First-principles data

| Formula | Space group | measured | Theory | Volume per atom [Å³/atom] |
|---|---|---|---|---|
| cesium tetrachloromercurate | P21/c | volume = 34.84 Å³/atom (diffraction) | r2SCAN+rVV10 | 34.4 |
| CuMgY | P-62m | - | r²SCAN | 21.3 |
| Ga3Co2 | P-3m1 | - | r²SCAN | 13.5 |
| AgBr4 | R-3m | - | vdW-DF3-opt2 | 29.9 |
| HfSiTe4 | P21/m | - | r2SCAN+rVV10 | 31.4 |
| Ti2HgSrO6 | P42/nmc | - | r²SCAN | 11.6 |
| Al2Ca3Si4 | P-62m | - | r²SCAN | 21.6 |
| Ru2ReHf3Si3 | Amm2 | - | r2SCAN+rVV10 | 15.4 |